Computed values

| formula | space group | case | functional | remark | computed smallest direct gap [eV] | measured |
|---|---|---|---|---|---|---|
| rhombohedral AlF3 | - | +1.5% shear strain between [1-100] and [11-20] | HSE06@PBE | - | 10.24 | unstrained AlF3 (R-3c): band gap 11.0 eV (approximate value) |
| BrCs2F | P4/mmm | - | PBEsol | - | 4.323 | - |
| BiCuOSe | P4/nmm | at 7.5 GPa | WC | - | 0.570 | - |
| MgO2Zn | P-4m2 | +0.5% biaxial strain in the (001) plane | PBEsol | - | 1.809 | MgO2Zn (alloy, P63mc): band gap 4.5 eV (film) |
| HfO8Si3 | P3m1 | on the lattice of GeSi3O8 | HSE06@PBE | - | 6.268 | - |
| La2O7TaY | Cmmm | at 2.5 GPa | HSE06@PBE | - | 4.880 | - |
| scheelite-type NaO4I | I41/a | - | HSE06@PBE | - | 3.956 | - |
| AlN | P63/mmc | started as NiAs type | GW (G0W0 from PBE) | - | 6.487 | AlN (F-43m): smallest direct gap 5.93 eV (film, spectroscopic ellipsometry) |
| PbZnSTe | R3m | - | HSE03 | - | 1.788 | - |
| Ca2HfZrO6 | P4/mmm | - | r2SCAN | - | 4.332 | - |
| BrCl2Cs3IK | P4/mmm | - | PBE | - | 4.102 | - |
| Al2LaO6Y | P4/mmm | +3% biaxial strain in the (001) plane | HSEsol | - | 4.461 | - |
| Br5Cl3Zr2 | P1 | +1.2% biaxial strain in the (010) plane | PBE0@PBE | - | 5.049 | - |
| GaInP2 | P3m1 | - | PBE | - | 0.647 | Ga0.5In0.5P (alloy, F-43m): band gap 1.92 eV (298 K, totally disordered alloy, near 1:1 Ga:In) |
| Ge2Si | C2/m | +1% biaxial strain in the (010) plane, other dimensions held | GFN1-xTB (tight binding) | doubtful: the gap is so narrow that the bands may be crossed or inverted | 0.105 | - |
| LiH | Fm-3m | +2% uniaxial strain along [111] | HSE06@PBE | - | 3.994 | - |
| Be3MgO4 | I-42m | -1.5% biaxial strain in the (100) plane | PBE+D3(BJ) | - | 5.971 | - |
| Al2PSb | P-4m2 | -1.2% uniaxial strain along [100] | r2SCAN+SOC | - | 0.769 | - |
| NiPS3 | C2/m | +1.5% biaxial strain in the (001) plane, other dimensions held | LDA | - | 0.636 | unstrained NiPS3 (monoclinic, C2/m): optical gap 1.6 eV |
| Al3GaP4 | P-43m | +0.8% biaxial strain in the (111) plane | PBEsol | - | 1.465 | - |
| LaInO3 | R-3c | - | HSEsol | - | 4.427 | - |
| AlInO3 | R32 | -3% biaxial strain in the (0001) plane | HSE06@PBE | - | 4.808 | - |
| Si5GeN8 | Pm | -2.4% biaxial strain in the (100) plane, other dimensions held | GFN1-xTB (tight binding) | - | 4.646 | - |
| TiSiC2 | P3m1 | -1% uniaxial strain along [0001] | optB88-vdW | - | 1.467 | - |
| sylvite (ClK) | - | at 8 GPa | HSE06 | - | 7.442 | ClK (rocksalt, Fm-3m) at ambient pressure: band gap 8.6 eV (80 K, direct, Γ15(3/2)-Γ1 interband threshold, optical absorption) |
| Br2Cl3Rb5 | Immm | +1% biaxial strain in the (001) plane, other dimensions held | optB88-vdW | - | 4.371 | - |
| Al2SSe | P-6m2 | on the lattice of Ga2SeS | PBE+D3(BJ) | - | 2.025 | - |
| WMoO6 | Pmm2 | +1.5% uniaxial strain along [001], other dimensions held | HSE06@PBE | - | 2.303 | - |
| zinc-blende AlSb | - | - | HSE06 | - | 2.025 | smallest direct gap 2.32 eV (zincblende, 77 K, optical) |
| Ge2As2Te5 | P-3m1 | at 0.5 GPa | GW (G0W0 from PBE) | doubtful: the step to a band edge, which was taken from another method's bands, may not hold here | 0.387 | - |
| GaInN2 | P-4m2 | - | GW (G0W0 from PBE) | - | 0.787 | In0.5Ga0.5N (alloy, wurtzite, P63mc): band gap 1.75 eV (film, 295 K, optical absorption) |
| In6P3As2Sb | P3m1 | -1% biaxial strain in the (0001) plane | PBE0 | - | 0.415 | - |